Calculated properties

triclinic KNaLi6Pb2O8 (P1); MACE-MPA-0 (machine-learned potential); mean atomic volume: 13 Å³/atom
hexagonal CaNi2Si (P6_3/mmc), (10-10) face, t_film = 10.3 Å; LDA; E_vac − EF: 3.9 eV
beta-AlH3, neutral H-site vacancy (VH), 64-atom supercell; PBE; computed maximum bandgap in the neighbourhood of the Fermi energy: 1.034 eV; computed HOMO-LUMO energy gap ΔEHL: 0.532 eV [measured: undoped AlH3 (R-3c): optical gap = 3.72 eV (powder, UV-vis diffuse reflectance absorption edge)]
ZrWCO (R3m); r²SCAN; near-Fermi-level density of states (DOS, window half-width ≈ 0.4 eV): 0.316 states/eV per atom
monoclinic PtPdSe4 (P2/m), neutral antisite Pd on the Se sublattice (PdSe) (next to 2 Pd and 1 Pt), 24-atom supercell; rVV10; near-Fermi-level density of states (DOS, window half-width ≈ 0.4 eV): 0.364 states/eV per atom
monoclinic In3GaAl4P6As2 (Cm); PBE; mean atomic volume: 23 Å³/atom
NbS2 (P-3m1), sheet, 1 layer; rSCAN; E_vac − EF: 5.5 eV
PtAu (P4/mmm), (110) surface, 6.0 Å film; PBE; E_vac − EF: 5.5 eV
portlandite CaH2O2, 2D form, 3L; HSE06@PBE; computed band gap: 5.4 eV
tetragonal VNbO4 (P-42_1m), (100) face, t_film = 7.0 Å; PBEsol; near-Fermi-level density of states (DOS, window half-width ≈ 0.2 eV): 0.486 states/eV per atom; spin polarization around the Fermi energy: 87.80 %; maximum local spin moment: 1.312 μB
CoAg, (11-20) film, about 8 Å thick ({110} on the underlying cubic axes), with Pd for the outermost Ag; LDA; net magnetic moment μ: 0.9 μB/atom
trigonal GeSi2 (P-3m1), neutral Ge-site vacancy (VGe), +1% equibiaxial strain in (0001) ∥ cubic {111}, supercell size: 24 atoms, μ at the Si-rich limit; PBEsol (remark: doubtful); energy of formation: 3.2 eV